First-principles data

When a neutral Cd interstitial in MgCd7S4Se4 [P1] (32-atom cell) is calculated with DFT-HSE06, the computed widest band gap in the vicinity of the Fermi level is 1.210 eV and the computed HOMO-LUMO gap is 0.122 eV.
When a neutral Ga_Sc center in ordered Sc0.25In0.25Ga0.5N [No. 12] (32-site supercell) is calculated with DFT-HSE06, the computed widest band gap in the vicinity of the Fermi level is 2.595 eV and the computed HOMO-LUMO gap is 2.595 eV.
When CsFeMo2O8 [No. 164] is calculated with HISS (remark: not the ground state), the computed widest band gap in the vicinity of the Fermi level is 4.506 eV, the computed HOMO-LUMO gap is 4.506 eV and the largest atomic spin magnetic moment is 4.273 μB.
When ordered In0.125Al0.875P0.375As0.625 [No. 8] is calculated with DFT-PBEsol, the computed widest band gap in the vicinity of the Fermi level is 1.333 eV and the computed HOMO-LUMO gap is 1.333 eV.
We ran TASK on a C_N center (site 2 of 4) in Ga2Al5N7 [No. 44] (with 7.14% carbon) and found that its computed widest band gap in the vicinity of the Fermi level is 2.795 eV and its computed HOMO-LUMO gap is 0.513 eV.
When Ga substituting for Zn in MgCdZn2Te4 [Amm2] (1 in 8) is calculated with DFT-HSE06, the computed widest band gap in the vicinity of the Fermi level is 1.379 eV and the computed HOMO-LUMO gap is 0.000 eV.
When a C_O center in hafnon (HfSiO4) (on 1 of 24 sublattice sites) is calculated with GW (G0W0 from r²SCAN) (remark: doubtful), the computed widest band gap in the vicinity of the Fermi level is 3.352 eV. Measurements on undoped HfSiO4 (amorphous) find a band gap of 6.0 eV.
We ran DFT-HSE06 on a Pb_In center in In2S2Se [No. 15] (on 1 of 12 sublattice sites) and found that its computed widest band gap in the vicinity of the Fermi level is 0.415 eV and its computed HOMO-LUMO gap is 0.000 eV.
When GeS2 [No. 137] is calculated with PBEsol+D3, the computed widest band gap in the vicinity of the Fermi level is 1.049 eV and the computed HOMO-LUMO gap is 1.049 eV. In the lab, GeS2 (phase not stated) shows a band gap of 3.4 eV.
We ran BLYP on ScAgCr2O8 [No. 119] and found that its computed widest band gap in the vicinity of the Fermi level is 0.672 eV and its computed HOMO-LUMO gap is 0.672 eV.
We ran vdW-DF-C09 on a Cd_Au center in Rb4Au2SbBi [No. 38] (on 1 of 8 sublattice sites) and found that its computed widest band gap in the vicinity of the Fermi level is 0.718 eV and its computed HOMO-LUMO gap is 0.000 eV.
When Pb7S5SeTe [No. 8] is calculated with GW (G0W0 from PBEsol), the computed widest band gap in the vicinity of the Fermi level is 0.701 eV and the computed HOMO-LUMO gap is 0.701 eV.
When a P_Se center (4-fold site) in PbCd3Se2Te2 [No. 8] (on 1 of 8 sublattice sites) is calculated with DFT-HSE06 (remark: doubtful: a missing or small moment may come from starting with too little spin, or none), the computed widest band gap in the vicinity of the Fermi level is 0.742 eV, the computed HOMO-LUMO gap is 0.000 eV, the net spin magnetisation per cell is 0.000 μB and the largest atomic spin magnetic moment is 0.000 μB.
When a Zn_Ge center in ilmenite-type MgGeO3 (on 1 of 8 sublattice sites) is calculated with DFT-HSE06, the computed widest band gap in the vicinity of the Fermi level is 4.268 eV, the computed HOMO-LUMO gap is 1.386 eV, the net spin magnetisation per cell is 2 μB and the largest atomic spin magnetic moment is 0.256 μB. As measured, undoped MgGeO3 (Pbca) has an optical gap of 5.68 eV (polycrystal, 295 K, diffuse reflectance).
We ran DFT-HSE06 on a Ti_Cu center in ilmenite-type CuVO3 [No. 148] (on 1 of 8 sublattice sites) (remark: doubtful: the cells may be in different spin or electronic states, so their differences needn't come from the stated change) and found that its computed widest band gap in the vicinity of the Fermi level is 1.137 eV and its computed HOMO-LUMO gap is 1.137 eV.
We ran TASK on Pb substituting for V in YVO4 [C2/c] (1 in 4) and found that its computed widest band gap in the vicinity of the Fermi level is 3.199 eV and its computed HOMO-LUMO gap is 0.000 eV. Measurements on undoped YVO4 (I41/amd) find a band gap of 3.8 eV.